DFT (PBEsol) predicts that rhombohedral AlO3Y (space group R-3c) has a V/N of 10.0 Å3/atom. In experiments on AlO3Y (P63/mmc), the volume is 12.34 Å³/atom (diffraction).
DFT (PBEsol) predicts that zinc-blende SZn has a Hill-averaged shear modulus G_H of 34.56 GPa, an E_VRH of 90.59 GPa, a C11 of 107.6 GPa, a C12 of 65.78 GPa, a C44 of 48.39 GPa and a polycrystalline Poisson's ratio ν (Hill average) of 0.311. Measurements on SZn (F-43m) find a shear modulus of 31.5 GPa (cubic), a Young's modulus of 75 GPa (zincblende), a C11 of 102 GPa (sphalerite, single crystal, 298 K), a C12 of 65.34 GPa (cubic, single crystal, 298 K, constant E), a C44 of 46.2 GPa (cubic SZn structure) and a Poisson's ratio of 0.29 (sphalerite, CVD material).
DFT-LDA gives a V_Cd⁰ center in trigonal CdMgTe2 (space group P3m1) (36-atom cell) an average nearest-neighbor outward relaxation at the defect site of -0.276 Å and a max. displacement of host atoms of 0.318 Å.
WC predicts that the (110) surface of AlSb (space group F-43m) (15.2 Å film) (remark: doubtful: it includes the strain energy of another functional's geometry) has a surface energy of 0.64 J/m².
LAK gives rhombohedral Cd3MgTe5Zn (space group R3m) a calculated band gap E_g of 1.61 eV.
PW91 predicts that orthorhombic CoNiPt2(110) (space group Pmmm) (6.4 Å film) has a vacuum work function of 5.24 eV.
DFT-LDA gives Al2NP (space group R-3m) a density of states within about 0.2 eV of the Fermi energy of 0.205 states/eV per atom and a mean carrier speed at the Fermi energy of 8.239 10⁵ m/s.
SevenNet-0 (machine-learned potential) gives monoclinic NbO8ScTaY (space group P2) a bulk elastic modulus of 138 GPa.
DFT (r2SCAN) gives tetragonal Al2NiPt(100) (space group I4/mmm) (8.3 Å film) a surface energy of 1.43 J/m².
DFT (PBE) gives gamma′-AlCo3 a magnetization M of 0.96 Bohr magnetons per atom.
r2SCAN+rVV10 predicts that the (11-20) surface of MgZnO2 (space group P3m1) (4.9 Å film) has an electron affinity (EA) of 3.17 eV.
DFT (PBEsol) gives orthorhombic CV2 (space group Pbcn) an a of 4.506 Å, a unit-cell parameter b of 5.673 Å, a unit-cell parameter c of 4.980 Å, a density of 5.944 g/cm^3, a mean nearest-neighbour distance of 1.990 Å and a shortest nearest-neighbor distance of 1.990 Å. Experiment gives it a = 4.567, b = 5.744, c = 5.026 Å (diffraction, on the paper's own axes). Experiment gives CV2 (phase not stated) a density of 5.665 g/cm³ (X-ray).
hybrid DFT (HSE06) gives cubic AlAs4In3 (space group P-43m) a calculated band gap E_g of 1.07 eV.
WC predicts that rhombohedral Pb4Se4SnTe(11-20) (space group R3m) (8.7 Å film) (remark: doubtful: it includes the strain energy of another functional's geometry) has a surface energy of 0.40 J/m².
AM05 gives a Nb_Si⁰ center (site 4 of 4) in orthorhombic NbSi4Ti (space group Amm2) (30-atom cell) a density of states within about 0.4 eV of the Fermi energy of 0.414 states/eV per atom.
DFT (PBE) gives an Al_Ge center (site 3 of 3) in monoclinic Ge3N8Si3 (space group Cc) (1 in 6) an a of 8.066 Å, a unit-cell parameter b of 14.07 Å, a unit-cell parameter c of 5.794 Å, a mean dopant–neighbour distance over the 4 closest atoms of 1.860 Å and a ΔV_atom/V_atom of 0.250 %.